| formula | space group | method | volume [Å³ per atom] | experimental value |
|---|---|---|---|---|
| platinum diselenide (PtSe₂) | Fd-3m | DFT-LDA | 22.7 | PtSe2 (P-3m1): volume 20.18 Å³/atom (diffraction) |
| BaSrZnTeO6 | F-43m | DFT (PBEsol) | 13.0 | - |
| ordered InAs₀.₇₅P₀.₂₅ | Pm-3m | DFT-LDA | 21.5 | - |
| mercuric sulfide (HgS) | P4₂/mnm | PBEsol+D3 | 26.0 | HgS (F-43m): volume 25.05 Å³/atom (diffraction) |
| Ba₂Sr₃Pd | Immm | r2SCAN meta-GGA | 51.1 | - |
| Zr₂Nb | Cmcm | HSE06 hybrid DFT | 21.4 | - |
| PdNiSi | P4/nmm | r2SCAN meta-GGA | 12.6 | - |
| LaNiAgGa | R3m | DFT (PBEsol) | 19.8 | - |
| Zr₃C | C2/m | HSE06 hybrid DFT | 19.2 | - |
| Ru₃NiSi₂ | P-4m2 | r2SCAN+rVV10 | 14.0 | - |
| TiW | P4/nmm | optB88-vdW | 16.4 | - |
| TiNi₂Al₉ | P-1 | MEAM (force field) | 14.9 | - |